* brownmillerite Sr2MnGaO5: r²SCAN+U largest spin moment within a sphere 3.26 μB, mean spin splitting in the top 1 eV of filled states 0.015 eV, mean spin splitting in the bottom 1 eV of empty states 0.00 eV, best other order less best altermagnet 0.2 meV per magnetic atom; vs experimental value: ordered moment 3.16 μB (for Mn, neutron powder diffraction)